Formula; Symmetry; Case; Theory; Remark; Result; observed
MoSSe; P-6m2; -1.6% uniaxial deformation along [1-100]; GFN1-xTB (tight binding); doubtful: it relaxed to a cell whose proportions differ from the given one's by over 8%; computed energy gap 0.61 eV; MoSSe (P3m1): optical gap 1.68 eV (film, 1 layer, photoluminescence)
MoO3; -; sheet; DFT-HSE06; -; computed energy gap 3.14 eV; -
Ga4Te2SeS; P3m1; -; PBE+D3(BJ); -; volume 26.4 Å³/atom; -
CuPtInPb; F-43m; on the lattice of LiPtInPb; DFT-PBE; -; "D(E) averaged from about 0.2 eV below to about 0.2 eV above E_F 0.531 states/eV per atom; mean Fermi velocity ⟨v_F⟩ 7.730 10⁵ m/s"; -
HfZrTiSe6; -; sheet, strained +1.2% along both in-plane axes; DFT-PBE; -; ionization potential 5.50 eV; -
BaSc2ZrO6; R32; -; rigid-ion Morse (force field); without LO-TO splitting; top zone-centre optical mode 850 cm⁻¹; -
γ-CuI; -; -; PBE+D3(BJ); -; volume 26.5 Å³/atom; volume 29.08 Å³/atom (diffraction)
GaN; -; -; RPBE; -; computed energy gap 1.64 eV; band gap 3.36 eV (300 K, direct)
Fe2Cu2InAl; P-6m2; -; revPBE; -; total magnetic moment per atom 0.78 μB per atom; -
HgCdSSe; P3m1; -; Stillinger-Weber (force field); -; volume 26.4 Å³/atom; -
SnGeSb4Te8; -; sheet, -0.8% in-plane uniaxial strain perpendicular to the shortest lattice vector; DFT-PBE; doubtful; EA 4.85 eV; -
WTeReO9; P3m1; -; DFT-r2SCAN; doubtful: the average over energy may be far from the value at the Fermi level itself, and can even change the other way; D(E) averaged from about 0.4 eV below to about 0.4 eV above E_F 0.249 states/eV per atom; -
Sn3GeSi2N8; Pm; +1% biaxial strain in the (100) plane; DFT-PBE; -; "first-shell N bond distance (max.) 2.091 Å; out-of-plane strain ε_⊥ for the (100) orientation -0.747 %"; -
PbSnTe2; P4/mmm; +0.75% uniaxial strain along [100]; DFT-PBEsol; -; "E_strain 0.280 meV per atom; uniaxial tensile stress (negative in compression) 0.389 GPa"; -
SrCdPF; P4/nmm; -; rVV10; -; computed energy gap 1.11 eV; -
Cd4S3Te; R-3m; -; DFT-PBEsol; -; lowest ω_opt(Γ) (< 0 if imaginary) 49.05 cm⁻¹; -